Calculated properties

| formula | symmetry | case | measured | theory | remark | result |
|---|---|---|---|---|---|---|
| WC-type NbN | P-6m2 | (11-20) surface, 8.8 Å film | - | PBEsol | - | average nearest-neighbor distance ⟨dNN⟩ 2.142 angstrom; distance between the top and bottom atomic planes of the slab 7.153 angstrom; shortest interatomic distance 2.043 angstrom |
| (110)-oriented tetragonal silicon dioxide surface | I-4 | 6.3 Å film | bulk SiO2 (P42/mnm): optical gap = 8.75 eV (single crystal, 290 K, optical absorption threshold) | PBE | - | calculated lowest direct bandgap 3.432 eV |
| trigonal SiH | P-3m1 | ultrathin sheet, 4 layers | - | rev-vdW-DF2 | - | cleaving energy 0.2 J/m^2 |
| rhombohedral Ni3Sn2S2 | R-3m | - | - | PBE | doubtful: differences from other cells or methods may come from unequal k-meshes, smearings or other settings | highest Γ-point phonon frequency of the simulation cell 377.3 cm^-1 |
| (0001)-oriented trigonal CoCu2 surface | P-3m1 | 12.7 Å film | - | PBEsol | - | E_vac − EF 5.0 eV |
| (11-20)-oriented rhombohedral Pb2SSe surface | R-3m | 8.6 Å film | - | PBEsol | doubtful: it includes the strain energy of another functional's geometry | surface energy 0.4 J/m^2 |
| (10-10)-oriented trigonal CoNi2Si6 surface | P-3m1 | 13.2 Å film | - | PBE | - | surface energy 1.5 J/m^2 |
| monoclinic TiPtSe3Te | Cm | ultrathin sheet, 4 layers | - | rev-vdW-DF2 | doubtful | E_vac − EF 4.6 eV |
| orthorhombic YSc3In2N6 | Pmm2 | - | - | PBEsol | doubtful | hole effective mass (harmonic mean over directions) 0.615 m_0 |
| germanium diiodide | - | ultrathin sheet | - | HSE06 | - | calculated energy band gap 2.8 eV |
| Ti3Sn | Pm-3m | neutral Sn vacancy, 32-atom cell, Sn-rich | - | PBEsol | - | formation enthalpy 3.6 eV |
| trigonal Cd2SSe | P3m1 | - | - | HSE06@PBE | - | calculated energy band gap 1.5 eV |
| CaF2-type platinum dialuminide | - | neutral Al vacancy, 24-atom cell | - | PBEsol | - | average outward displacement of the defect's nearest neighbors 0.061 angstrom; maximum host-atom displacement Δr_max 0.061 angstrom |
| triclinic In3GaAl2N6 | P1 | - | - | HSE06@PBE | - | calculated widest gap in the density of states around EF 2.024 eV; calculated ε(lowest unoccupied) − ε(highest occupied) 2.024 eV |
| AlB2-type tantalum diboride | - | Pb atom occupying a Ta lattice site, 1 in 8 | - | LDA | - | density of states within about 0.4 eV of the Fermi energy 0.358 states/eV per atom |
| Au2Tl3Ga | Fmm2 | - | - | PET-OMAD-S (machine-learned potential) | doubtful: the cell and its end members may not have kept one structure | energy of mixing ΔE_mix (reference states: AuTl2 and AuGa2, both in space group I4/mcm) 50.12 meV/atom |